DFT results

compound & symmetry & case & theory & remark & result & measured \\
\hline
C6 Si5 Sn1 & C2 & neutral $\mathrm{C_{Si}}$ center (site 1 of 3), supercell of 36 atoms & HSE06@PBE & - & calculated widest gap near the Fermi level 2.257 eV; calculated gap between filled and empty levels 2.257 eV & - \\
Cd1 F6 Pt1 & R-3 & $\mathrm{Au_{Cd}}$ center, sublattice concentration 1/4 & WC & - & calculated widest gap near the Fermi level 1.432 eV; calculated gap between filled and empty levels 0.000 eV & - \\
MoSTe & R3m & As substituting for S, 8.33% As & rVV10 & - & calculated widest gap near the Fermi level 0.336 eV; calculated gap between filled and empty levels 0.000 eV & - \\
Hf1 O4 Zr1 & P-4m2 & neutral $\mathrm{Hf_{Zr}}$ center, supercell of 24 atoms & PBE0@PBE & - & calculated widest gap near the Fermi level 7.048 eV; calculated gap between filled and empty levels 7.048 eV & - \\
Ag4 Br1 Cl4 Cs1 I1 K1 & Pm & neutral $\mathrm{H_{i}}$ center, supercell of 24 atoms & DFT (PBEsol) & - & calculated widest gap near the Fermi level 1.124 eV; calculated gap between filled and empty levels 0.000 eV & - \\
Al2 Ga1 In1 P4 & R3m & neutral $\mathrm{Ga_{P}}$ center (next to 3 Al and 1 Ga), supercell of 32 atoms & revPBE & - & calculated widest gap near the Fermi level 0.436 eV; calculated gap between filled and empty levels 0.000 eV & - \\
Br2 Cu1 Li1 & Pmn2$_{1}$ & $\mathrm{Cd_{Cu}}$ center, 25% Cd-doped & PBE0 & doubtful: the moment doesn't fit the electron count, so bands are partly filled on this k-mesh & calculated widest gap near the Fermi level 1.089 eV; calculated gap between filled and empty levels 0.000 eV; net spin moment of the cell 0.750 μB; largest spin moment on one atom 0.249 μB & - \\
Ge1 Si1 & P-3m1 & neutral $\mathrm{Ge_{Si}}$ center, supercell of 36 atoms & HSEsol & - & calculated widest gap near the Fermi level 0.769 eV; calculated gap between filled and empty levels 0.769 eV & Si0.5Ge0.5 (alloy, amorphous): optical gap = 1.45 eV (film, hydrogenated a-Si,Ge:H, about 50 at.% Ge, glow discharge, Tauc plot) \\
Al4PAs3 & Pmm2 & - & PBE+D3 & - & calculated widest gap near the Fermi level 1.311 eV; calculated gap between filled and empty levels 1.311 eV & - \\
Al3 As1 P2 & C222 & - & HSE06@PBE & - & calculated widest gap near the Fermi level 2.023 eV; calculated gap between filled and empty levels 2.023 eV & - \\
Hf1 Se2 & P-3m1 & $\mathrm{P_{Se}}$ center, 12.5% P-doped, under -1% (0001) epitaxial strain & SCAN & - & calculated widest gap near the Fermi level 0.295 eV; calculated gap between filled and empty levels 0.000 eV & undoped Hf1 Se2 (P-3m1): band gap = 1.1 eV \\
O6 Pb1 Sr1 Ti2 & I4mm & - & r2SCAN meta-GGA & - & calculated widest gap near the Fermi level 2.397 eV; calculated gap between filled and empty levels 2.397 eV & Pb0.5Sr0.5TiO3 (alloy): optical gap = 3.55 eV (film) \\
As1 Ga2 In2 P3 & Pm & - & r2SCAN meta-GGA & - & calculated widest gap near the Fermi level 1.079 eV; calculated gap between filled and empty levels 1.079 eV & - \\
Mg1 O2 Zn1 & Cm & neutral $\mathrm{V_{Zn}}$ center (site 1 of 4), supercell of 32 atoms & HSE06 hybrid DFT & - & calculated widest gap near the Fermi level 2.240 eV; calculated gap between filled and empty levels 0.774 eV; net spin moment of the cell 2 μB; largest spin moment on one atom 0.543 μB & Mg1 O2 Zn1 (alloy, P63mc): band gap = 4.5 eV (film) \\
Sn3S4Se2 & P-3m1 & - & r²SCAN+D3(BJ) & - & calculated widest gap near the Fermi level 0.818 eV; calculated gap between filled and empty levels 0.818 eV & - \\
SnSi3Ge4 & Pmm2 & - & rSCAN & - & calculated widest gap near the Fermi level 0.469 eV; calculated gap between filled and empty levels 0.469 eV & - \\
Al3 As1 In1 P1 Sb2 & Pmm2 & - & r2SCAN meta-GGA & - & calculated widest gap near the Fermi level 0.881 eV; calculated gap between filled and empty levels 0.881 eV & - \\
N2 Si1 Zn1 & P3m1 & neutral $\mathrm{Si_{i}}$ center, -0.75% biaxial strain in the (0001) plane of the ordered structure, 36-atom supercell & HSE06@PBE & - & calculated widest gap near the Fermi level 1.490 eV; calculated gap between filled and empty levels 1.490 eV & - \\
CsMnSb & P4/nmm & - & HSE06 hybrid DFT & - & calculated widest gap near the Fermi level 1.429 eV; calculated gap between filled and empty levels 1.429 eV; largest spin moment on one atom 4.323 μB & ordered moment = 4.31 μB (for Mn, at 10 K, by neutron diffraction) \\
Ga3 In1 Se2 Te2 & P3m1 & neutral $\mathrm{V_{Te}}$ center (next to 3 Ga), supercell of 32 atoms & HSE06 hybrid DFT & - & calculated widest gap near the Fermi level 0.347 eV; calculated gap between filled and empty levels 0.347 eV & - \\
Pb1 Sn4 Te5 & I4/mmm & neutral $\mathrm{V_{Sn}}$ center (site 2 of 2), supercell of 30 atoms & LAK & - & calculated widest gap near the Fermi level 0.425 eV; calculated gap between filled and empty levels 0.000 eV & - \\
Cd1 Cr2 S4 & I4$_{1}$/amd & - & DFT (PBEsol) & - & calculated widest gap near the Fermi level 0.200 eV; calculated gap between filled and empty levels 0.200 eV & Cd1 Cr2 S4 (spinel, Fd-3m): optical gap = 1.6 eV (300 K, approximate) \\
Ba2 O6 Pb1 Ti1 & Fm-3m & - & vdW-DF-cx & - & calculated widest gap near the Fermi level 1.149 eV; calculated gap between filled and empty levels 1.149 eV & - \\
Mo1 S1 Se1 & P-3m1 & - & PBE0@PBE & - & calculated widest gap near the Fermi level 1.816 eV; calculated gap between filled and empty levels 1.816 eV & Mo1 S1 Se1 (Janus 1H monolayer, P3m1): optical gap = 1.75 eV (monolayer, 77 K, photoluminescence) \\
InAlPAs & Pmm2 & S substituting for As, 25% S & revPBE & - & calculated widest gap near the Fermi level 0.456 eV; calculated gap between filled and empty levels 0.000 eV & - \\
Ge1 Mg1 O4 Zn1 & Imma & - & HSE06 hybrid DFT & - & calculated widest gap near the Fermi level 3.987 eV; calculated gap between filled and empty levels 3.987 eV & - \\
α-NaAlO$_{2}$ & R-3m & neutral $\mathrm{Na_{Al}}$ center, +1.2% biaxial strain in the (0001) plane of the ordered structure, 28-atom supercell & RPBE & - & calculated widest gap near the Fermi level 4.748 eV; calculated gap between filled and empty levels 0.000 eV & - \\
InGa5P6 & P1 & As substituting for P (site 5 of 6), 1 in 12 & vdW-DF-cx & - & calculated widest gap near the Fermi level 1.252 eV; calculated gap between filled and empty levels 1.252 eV & - \\
In2AlGaO6 & R3 & neutral Al-on-In antisite (site 2 of 2), 40-atom cell & HSE06@PBE & - & calculated widest gap near the Fermi level 3.552 eV; calculated gap between filled and empty levels 3.552 eV & - \\
wurtzite AlN & - & $\mathrm{Se_{N}}$ center, 1-in-18 doping, with +0.75% equibiaxial strain parallel to (0001) & DFT (PBEsol) & - & calculated widest gap near the Fermi level 3.426 eV; calculated gap between filled and empty levels 0.000 eV & undoped AlN (wurtzite, P63mc): band gap = 6.2 eV (300 K, direct) \\
Be1 F2 & P6$_{2}$22 & $\mathrm{Sb_{Be}}$ center, sublattice concentration 1/9 & HSE06@PBE & - & calculated widest gap near the Fermi level 3.041 eV; calculated gap between filled and empty levels 2.312 eV; net spin moment of the cell 1 μB; largest spin moment on one atom 0.351 μB & - \\
As2 Ca1 Mg2 & P-3m1 & - & DFT-LDA & - & calculated widest gap near the Fermi level 1.356 eV; calculated gap between filled and empty levels 1.356 eV & - \\